First-principles data

formula, symmetry, system, theory, result, expt.
In2Ga2As3Sb, Cm, "(001) biaxial strain, ε = -1.5%", PET-OMAD-S (machine-learned potential), strain energy 3.256 meV atom⁻¹; mean in-plane stress (negative in compression) -1.308 GPa, -
LiNbO3 (lithium niobium oxide), C2/m, -, DFT-PBEsol, atomic volume 11.9 Å3/atom, LiNbO3 (R3c): volume = 10.55 Å³/atom (diffraction)
ordered Ta0.5Nb0.5Co2, F-43m, -2.4% uniaxial strain parallel to [001], DFT-PBE, net magnetic moment μ 0.15 Bohr magnetons per atom, -
Ti-W-Al compound TiWAl, Fmm2, -2.4% uniaxial strain parallel to [010], PW91, electronic DOS in a window of about ±0.2 eV centered on the Fermi energy 0.853 states/eV per atom; strain energy 6.829 meV atom⁻¹; longitudinal stress in uniaxial tension (+) or compression (−) -5.455 GPa, -
TaNb2CN2, C2/m, -, DFT-PBEsol, atomic volume 10.8 Å3/atom, -
WMoP2I2, Pmc21, -, rev-vdW-DF2, formation energy per atom -0.06 eV/atom, -
Mg6CdZnS8 (magnesium cadmium zinc sulfide), Cmmm, -, HSE06@PBE, calculated E_gap 1.99 eV, -
Y-Co-Ag compound Y2CoAg, P4/mmm, -, PET-OMat-S (machine-learned potential), incompressibility 71 GPa, -
WTiO4 (tungsten titanium oxide), Cmmm, "(100) biaxial strain, ε = -1%", DFT-PBE, electronic DOS in a window of about ±0.2 eV centered on the Fermi energy 0.603 states/eV per atom; strain energy 3.830 meV atom⁻¹; mean in-plane stress (negative in compression) -5.707 GPa, -
Ga3P2As, P3m1, +0.75% uniaxial strain parallel to [0001], DFT-PBEsol, strain energy 0.513 meV atom⁻¹; longitudinal stress in uniaxial tension (+) or compression (−) 1.085 GPa, -
Sc2O2S, P63/mmc, "+1.5% strain along the [1-100] axis, no transverse cell relaxation", HSEsol, calculated E_gap 3.14 eV, -
ordered GeSe0.5Te0.5, P4/mmm, -, DFT (r2SCAN), wavenumber of the lowest-lying optical phonon at the Brillouin zone centre (negative if imaginary) -128.3 1/cm, -